Calculated properties

1. Zr3Co3Zn2Hg [Amm2], -4.5% isotropic strain within the (001) plane: HISS theoretical band-gap energy 0.0 eV
2. B3N2As [R32], -2.25% isotropic strain within the (0001) plane: r²SCAN+rVV10 theoretical band-gap energy 1.2 eV
3. AsSe2 [P-3m1]: HSE12s theoretical band-gap energy 0.0 eV
4. InSH [Pm]: TPSSh theoretical band-gap energy 2.5 eV
5. RbKP6 [I422]: PBEsol theoretical band-gap energy 0.9 eV
6. PbSnTe2 [Amm2]: r²SCAN+rVV10 theoretical band-gap energy 0.3 eV
7. BeCd4Te5 [I-4]: LDA theoretical band-gap energy 1.1 eV
8. MnAl12 [Im-3], -1.5% isotropic strain within the (001) plane: r²SCAN theoretical band-gap energy 0.0 eV
9. Ag2MoTe4 [I-42m]: evGW0@r²SCAN theoretical band-gap energy 0.9 eV
10. HfTiVSe6 [Cm], +3% uniaxial strain parallel to [010]: HSE06+D3(BJ) theoretical band-gap energy 0.0 eV
11. Ba2TiRuO6 [P4/mmm]: optPBE-vdW theoretical band-gap energy 0.0 eV
12. NbSnTeS2Se [Cm]: r²SCAN+rVV10 theoretical band-gap energy 0.0 eV
13. CsLaGe2O6 [P4/mmm]: HSE06 theoretical band-gap energy 1.0 eV
14. Ga3AlP2SbAs [P1]: HSE06 theoretical band-gap energy 1.0 eV
15. Sr2CaBr6 [C2/m], +0.75% uniaxial strain along [001]: r²SCAN0 theoretical band-gap energy 6.5 eV
16. Tl4MnSnF12 [R-3m], under 6 GPa pressure: HSE06 theoretical band-gap energy 2.5 eV
17. W2V2STe7 [P3m1], -2% isotropic strain within the (0001) plane: HSE06 theoretical band-gap energy 0.0 eV
18. GaAl5SbAs5 [Pmm2], +4.5% [100]/[010] shear strain: B1WC theoretical band-gap energy 1.6 eV
19. Ag2Cd2InGa [Pm], ε_biax = +3.6% in the (001) plane, all other strains zero: HSE06 (remark: doubtful: it relaxed to a cell whose proportions differ from the given one's by over 8%) theoretical band-gap energy 0.0 eV
20. silver(II) sulfate [I-4]: PBEsol (remark: doubtful: a missing or small moment may come from starting with too little spin, or none) theoretical band-gap energy 0.0 eV
21. Sr2ZrTiO6 [P4/mmm]: revTPSS theoretical band-gap energy 1.9 eV
22. mercuric telluride [P3221]: HSE03 theoretical band-gap energy 1.2 eV; vs experiment: HgTe (F-43m): band gap = 0 eV (a semimetal, at an unstated temperature)
23. TaNbO4 [Pmn21]: SCAN theoretical band-gap energy 0.0 eV
24. Cu3AuS2 [R32], +4.5% uniaxial strain parallel to [0001]: N12-SX theoretical band-gap energy 2.0 eV
25. Zn3Hg3S4Te2 [P3m1]: r²SCAN theoretical band-gap energy 0.0 eV
26. Fe3Co2 [I4/mmm]: PBEsol+DMFT theoretical band-gap energy 0.0 eV
27. V3PbC [Cmcm], at 16 GPa: LAK theoretical band-gap energy 0.0 eV
28. Hf4Zn2In5 [P2/m]: r²SCAN-L theoretical band-gap energy 0.0 eV
29. monoclinic benzene (C6H6), under 1 GPa pressure: HSE06+D3 theoretical band-gap energy 5.2 eV
30. HfNb3Si2C6 [P3m1], on the lattice of HfTi3Si2C6: PBEsol theoretical band-gap energy 0.0 eV
31. Pb2SnS3 [Amm2], uniaxially strained by -1.5% along [001], zero transverse strain: HSE06 theoretical band-gap energy 1.2 eV
32. Mo5Cu [C2/m]: SOGGA11 theoretical band-gap energy 0.0 eV